crystal	space group	case	theory	remark	result	measured
ZnHgSeTe	R3m	-	SevenNet-l3i5+D3(BJ) (machine-learned potential)	-	volume 28.7 Å³/atom	-
ordered In$_{0.5}$Ga$_{0.5}$N	Cm	-1.5% uniaxial deformation along [001]	r²SCAN+D3(BJ)	-	hole mass (harmonic mean over directions) 0.266 m_e	-
cubic potassium niobate	-	-2.4% strain along the [111] axis, no transverse cell relaxation	PBEsol	doubtful: the result may have an error that comes from the set-up or the analysis	electron effective mass 0.38 m_e	-
ordered Sc$_{0.5}$In$_{0.5}$N	R-3m	biaxially strained by +2% in the (10-10) plane, cell otherwise fixed	PBE	-	lowest optical phonon at the zone centre (negative if imaginary) 100.8 cm⁻¹	-
Pd$_3$Ca$_2$Ba$_2$CdO$_8$	P4/mmm	-	PBEsol	-	density 6.030 g/cm³; mean distance to the nearest neighbour 2.154 Å; lattice constant a 3.961 Å; lattice constant c 16.05 Å; mean distance from the Cd site to its 2 nearest neighbours 1.978 Å	-
MgZnO2	R3m	+0.8% biaxial strain in the (0001) plane	PET-MAD-S 1.6 (machine-learned potential)	-	volume 11.9 Å³/atom	-
Ga4PAs2Sb	Amm2	-2% uniaxial strain along [010]	PET-MAD-S 1.6 (machine-learned potential)	-	volume 23.4 Å³/atom	-
CO$_2$ (carbon dioxide)	P6$_3$/mmc	-	PBEsol	-	volume 10.5 Å³/atom	CO2 (Pa-3): volume 14.82 Å³/atom (150 K, diffraction)
AgW$_2$	Fmmm	-	EAM (force field)	-	lowest optical phonon at the zone centre (negative if imaginary) 54.19 cm⁻¹	-
ordered Si$_{0.5}$Ge$_{0.5}$	P3m1	at 2 GPa	MACE-MPA-0 (machine-learned potential)	without LO-TO splitting	highest zone-center phonon 416 cm-1	Si0.5Ge0.5 (diamond-type random alloy, Fd-3m): highest zone-centre phonon 490 cm⁻¹ (film, 300 K, Raman scattering)
anatase (titanium dioxide)	-	+2% strain along the [110] axis, no transverse cell relaxation	PET-OMat-S+D3(BJ) (machine-learned potential)	-	lowest optical phonon at the zone centre (negative if imaginary) 76.64 cm⁻¹	-
LiBiI4	Imma	-	PBE+D3(BJ)	-	electron effective mass 0.38 m_e	-
Sn$_2$MgO$_3$	-	isolated sheet, uniaxial strain ε$_{xx}$ = +2%, x ∥ shortest lattice vector	HSE06@PBE	-	calculated band gap 3.20 eV	-
bcc gold	-	-	PBE	-	volume 18.0 Å³/atom	Au (Fm-3m): volume 16.96 Å³/atom (diffraction)
Fe$_2$ScLiO$_4$	P4/mmm	-	r2SCAN	-	density of states within about 0.2 eV of the Fermi level 0.266 states/eV per atom; spin polarisation near the Fermi level -57.44 %; largest spin moment on one atom 3.164 μB	-
NaBiTi$_2$O$_6$ (sodium bismuth titanate)	C2/m	(100)-plane biaxial strain: -1%	CHGNet 0.3.0 (machine-learned potential)	-	energy relative to the unstrained cell 1.121 meV/atom; mean in-plane stress, positive in tension -1.106 GPa	-
TiSiO$_4$ (titanium orthosilicate)	Cmmm	-	PBEsol	doubtful	static dielectric constant 103.2	Ti0.5Si0.5O2 (alloy): static permittivity 23 (sol-gel film calcined at 600 C, 0.5 kHz to 13 MHz, approximate)
GaSbSe2Te	-	sheet, +1.5% biaxial strain in its plane	rSCAN	-	energy relative to the unstrained cell 3.786 meV/atom; mean in-plane stress, positive in tension 1.440 N/m	-
gray tin (tin)	-	-	GFN1-xTB (tight binding)	-	shear modulus (Hill average) 17.12 GPa; Young's modulus (Hill average) 46.81 GPa; elastic constant C11 74.52 GPa; elastic constant C12 50.67 GPa; elastic constant C44 21.82 GPa; Poisson's ratio (Hill average) 0.367	C11 69 GPa (semiconducting form), C12 29.3 GPa (semiconducting form), C44 36.2 GPa (gray tin); Sn (I41/amd): Young's modulus 50 GPa, Poisson's ratio 0.36; Sn (β, I41/amd): shear modulus 18.4 GPa (293 K)
tetrataenite (FeNi)	-	(001)-plane biaxial strain: -0.5%	EAM (force field)	-	energy relative to the unstrained cell 0.288 meV/atom; mean in-plane stress, positive in tension -0.912 GPa	-
WSeTe	P-3m1	biaxially strained by +2% in the (0001) plane, cell otherwise fixed	HSE06@PBE	-	calculated smallest direct gap 1.478 eV	-
GeSi$_5$	Imm2	at 4 GPa	Tersoff (force field)	-	lowest optical phonon at the zone centre (negative if imaginary) 168.2 cm⁻¹	-
chalcopyrite AgAlSe2	I-42d	-3% biaxial strain in the (100) plane	PBE	without LO-TO splitting	highest zone-center phonon 355 cm-1	-
Mo$_4$ZrHfN$_6$	R3	(0001)-plane biaxial strain: -0.8%	PBE	-	calculated band gap 0.00 eV	-
Zn6S5Se	P3m1	-	GLLB-SC	-	hole mass (harmonic mean over directions) 0.463 m_e	-
CdCl2	P-3m1	-	GW (G₀W₀@PBE)	-	calculated smallest direct gap 5.501 eV	CdCl2 (R-3m): band gap 6.4 eV (single crystal, near-normal-incidence reflectance)
CuAuCsI$_3$	Ama2	-	PBE	-	lowest optical phonon at the zone centre (negative if imaginary) -41.27 cm⁻¹	-
WN (tungsten mononitride)	P6$_3$/mmc	at 8 GPa	PBE	-	density of states within about 0.2 eV of the Fermi level 0.394 states/eV per atom; mean Fermi velocity 8.168 10⁵ m/s; enthalpy relative to the WC type structure -110.1 meV/atom	-
Mn$_6$SSe$_4$Te	P3m1	-	PET-OMat-S (machine-learned potential)	-	elastic constant C44 7.07 GPa; Poisson's ratio (Hill average) 0.377; longitudinal speed of sound in a polycrystal 3.748 km/s; transverse speed of sound in a polycrystal 1.665 km/s; elastic Debye temperature 188.1 K	-
wurtzite zinc selenide	-	(10-10)-plane biaxial strain: -2.4%	PBE	without LO-TO splitting	highest zone-center phonon 218 cm-1	unstrained ZnSe (zinc blende, F-43m): highest zone-centre phonon 205 cm⁻¹ (powder, 300 K, Raman scattering)
PbGe$_2$SiO$_8$	C2	-0.5% uniaxial deformation along [100]	PBE	-	energy relative to the unstrained cell 0.061 meV/atom; uniaxial stress, positive in tension -0.104 GPa	-
C15 TaV2	Fd-3m	-	PBE	-	lowest optical phonon at the zone centre (negative if imaginary) 149.0 cm⁻¹	-